{"formula": "HfZr2NbN4", "sg": "Cmmm, orthorhombic", "case": "(001) biaxial strain, ε = +0.75%", "xc": "PBEsol", "lattice parameter a [Å]": 6.414, "lattice constant b [Å]": 9.060, "c-axis lattice parameter [Å]": 3.158, "calculated density [g/cm3]": 9.227, "mean nearest-neighbor separation [Å]": 2.239, "minimum first-shell coordination distance d_min of Nb [Å]": 2.276}
{"formula": "MnP-type NiSi", "sg": "Pnma", "xc": "PBEsol", "lattice parameter a [Å]": 5.146, "lattice constant b [Å]": 3.321, "c-axis lattice parameter [Å]": 5.560, "calculated density [g/cm3]": 6.065, "mean nearest-neighbor separation [Å]": 2.269, "experimental value": "a = 5.175, b = 3.332, c = 5.609 Å (diffraction, on the paper's own axes), density 5.93 g/cm³"}
{"formula": "ordered Sb2S1.5Se1.5", "sg": "P21/m, monoclinic", "case": "(001) biaxial strain, ε = -1%", "xc": "r2SCAN+D3(BJ)", "lattice parameter a [Å]": 11.24, "lattice constant b [Å]": 3.871, "c-axis lattice parameter [Å]": 11.87, "calculated density [g/cm3]": 5.276, "mean nearest-neighbor separation [Å]": 2.566, "minimum first-shell coordination distance d_min of Sb [Å]": 2.467}
{"formula": "YSc3Al2N6", "sg": "Cm", "case": "-0.5% uniaxial strain along [001]", "xc": "PBE", "lattice parameter a [Å]": 13.44, "lattice constant b [Å]": 3.234, "c-axis lattice parameter [Å]": 6.542, "calculated density [g/cm3]": 4.352, "mean nearest-neighbor separation [Å]": 2.062, "minimum first-shell coordination distance d_min of Sc [Å]": 2.046}
{"formula": "Na5CoSO2", "sg": "P4/mmm, tetragonal", "case": "(001) biaxial strain, ε = -1%", "xc": "PBE", "lattice parameter a [Å]": 4.583, "c-axis lattice parameter [Å]": 8.066, "calculated density [g/cm3]": 2.332, "mean nearest-neighbor separation [Å]": 2.202, "minimum first-shell coordination distance d_min of Na [Å]": 2.283, "d_max from Na to its first coordination shell [Å]": 2.307, "experimental value": "unstrained Na5CoSO2 (P4/mmm): a = 4.598, c = 8.056 Å (diffraction)"}
{"formula": "HfTiNb2N4", "sg": "P2/m", "case": "-1% uniaxial strain along [001]", "xc": "PBEsol", "lattice parameter a [Å]": 5.353, "lattice constant b [Å]": 3.086, "c-axis lattice parameter [Å]": 5.329, "calculated density [g/cm3]": 9.355, "mean nearest-neighbor separation [Å]": 2.156, "minimum first-shell coordination distance d_min of Ti [Å]": 2.129}
{"formula": "SnPtS4", "sg": "C2/m, monoclinic", "case": "(001) biaxial strain, ε = -1.5%", "xc": "PBE+D3(BJ)", "lattice parameter a [Å]": 12.29, "lattice constant b [Å]": 3.560, "c-axis lattice parameter [Å]": 6.275, "calculated density [g/cm3]": 6.114, "mean nearest-neighbor separation [Å]": 2.420, "minimum first-shell coordination distance d_min of S [Å]": 2.390}
{"formula": "NbMnP", "sg": "Pnma, orthorhombic", "xc": "PBE", "lattice parameter a [Å]": 6.167, "lattice constant b [Å]": 3.575, "c-axis lattice parameter [Å]": 7.150, "calculated density [g/cm3]": 7.534, "mean nearest-neighbor separation [Å]": 2.393, "minimum first-shell coordination distance d_min of Mn [Å]": 2.293, "experimental value": "a = 6.182, b = 3.557, c = 7.219 Å (single crystal, 293 K, single-crystal X-ray diffraction, on the paper's own axes)"}
{"formula": "Ti3Ta3Al2C4", "sg": "P3m1, trigonal", "xc": "r2SCAN", "lattice parameter a [Å]": 3.105, "c-axis lattice parameter [Å]": 18.71, "calculated density [g/cm3]": 8.381, "mean nearest-neighbor separation [Å]": 2.256}
{"formula": "Ce3ZrO8", "sg": "C2/m, monoclinic", "case": "under 5 GPa pressure", "xc": "PBEsol", "lattice parameter a [Å]": 12.33, "lattice constant b [Å]": 3.743, "c-axis lattice parameter [Å]": 6.462, "calculated density [g/cm3]": 7.231, "mean nearest-neighbor separation [Å]": 2.238, "minimum first-shell coordination distance d_min of Zr [Å]": 2.189}
{"formula": "Fe3Co2Ni", "sg": "P2/m, monoclinic", "case": "(100) biaxial strain, ε = +1%", "xc": "PBE", "lattice parameter a [Å]": 6.215, "lattice constant b [Å]": 2.857, "c-axis lattice parameter [Å]": 8.143, "calculated density [g/cm3]": 8.193, "mean nearest-neighbor separation [Å]": 2.449, "minimum first-shell coordination distance d_min of Co [Å]": 2.433}
{"formula": "4H-SiC", "sg": "P63mc", "case": "-1% biaxial strain in the (11-20) plane", "xc": "PBEsol", "lattice parameter a [Å]": 3.059, "c-axis lattice parameter [Å]": 9.981, "calculated density [g/cm3]": 3.269, "mean nearest-neighbor separation [Å]": 1.872, "minimum first-shell coordination distance d_min of Si [Å]": 1.871, "d_max from Si to its first coordination shell [Å]": 1.881, "experimental value": "unstrained SiC (4-layer polytype, P63mc): density 3.2 g/cm³ (ceramic, sintered, mixed 4H/6H, powder with 1.69 wt% O); unstrained SiC (4H, P63mc): a = 3.074, c = 10.061 Å"}
{"formula": "WSTe", "sg": "R3m, rhombohedral", "xc": "PBE+D3(BJ)", "lattice parameter a [Å]": 3.327, "c-axis lattice parameter [Å]": 19.31, "calculated density [g/cm3]": 9.246, "mean nearest-neighbor separation [Å]": 2.523, "minimum first-shell coordination distance d_min of Te [Å]": 2.718, "d_max from Te to its first coordination shell [Å]": 2.718}
{"formula": "CaCu5-type LaCo5", "case": "(0001) biaxial strain, ε = -0.75%", "xc": "PBE", "lattice parameter a [Å]": 4.998, "c-axis lattice parameter [Å]": 3.986, "calculated density [g/cm3]": 8.348, "mean nearest-neighbor separation [Å]": 2.531, "minimum first-shell coordination distance d_min of Co [Å]": 2.461, "d_max from Co to its first coordination shell [Å]": 2.499, "experimental value": "unstrained LaCo5 (P6/mmm): a = 5.109, c = 3.97 Å (diffraction), density 8.03 g/cm³ (approximate)"}
{"formula": "InBN2", "sg": "P3m1, trigonal", "xc": "PBEsol", "lattice parameter a [Å]": 3.040, "c-axis lattice parameter [Å]": 5.189, "calculated density [g/cm3]": 6.143, "mean nearest-neighbor separation [Å]": 1.702}
{"formula": "ordered Hf0.5Ti0.5O2", "sg": "C2/m, monoclinic", "case": "uniaxial strain ε = +3% along [010]", "xc": "PBEsol", "lattice parameter a [Å]": 10.60, "lattice constant b [Å]": 3.994, "c-axis lattice parameter [Å]": 7.717, "calculated density [g/cm3]": 6.342, "mean nearest-neighbor separation [Å]": 1.965, "minimum first-shell coordination distance d_min of Hf [Å]": 2.043, "experimental value": "unstrained Hf0.5Ti0.5O2 (Pbcn): density 7.21 g/cm³"}